crystal	symmetry	case	expt.	functional	calculated band gap [eV]
WMo	P4/nmm	(100) surface, 11.1 Å film	-	HSE12s	0.00
molybdenum ruthenium silicide (MoRu3Si2)	-	thin film exposing the (110) face, about 8 Å thick (on the ordered crystal's own axes)	-	HSE06	0.00
RbHgF2Br	No. 11	(010) surface plane, 7.3 Å film	-	HSE06	3.98
In2CrO6	I-42m	-	-	HSE06	3.08
TaRh2Zn	I4/mmm	(100) surface, 10.2 Å film	-	WC	0.00
TiSn4S9Se	Cm	-	-	r2SCAN+D3(BJ)	0.50
K2Mg2AsSb	P4mm	-	-	r2SCAN+SOC	1.44
Ti2Ni3Si4	P-3m1	-	-	MVS	0.00
intermetallic Zr2Zn3Sn3	No. 47	-	-	LDA	0.00
strontium zinc oxide (Sr2ZnO3)	No. 15	-	-	HSE06	4.17
intermetallic NbAu4	No. 139	(101) surface plane, 8.6 Å film	-	HSE06	0.00
intermetallic MnPt2Ni9	-	thin film exposing the (0001) face, about 12 Å thick ({111} on the underlying cubic axes)	-	HISS	0.00
magnesium tungstate	No. 15	nanosheet, 2 layers	bulk MgWO4 (wolframite, monoclinic, P2/c): band gap 4.06 eV	vdW-DF-cx	4.03
intermetallic NbW2Mo3	No. 65	-	-	HISS	0.00
GaBN2	No. 38	-	-	DD-PBE0	4.20
intermetallic Ti3Co2Al3	No. 189	(10-10) surface plane, 11.6 Å film	-	TM	0.00